Ce3MnBi5 (P63/mcm): theory against experiment

Volume
- calculated, r2SCAN+rVV10: 28.67 Å³/atom
- calculated, PBE: 28.8 Å³/atom
- calculated, r2SCAN: 29.26 Å³/atom
- measured: 28.70 Å³/atom (193 K, diffraction)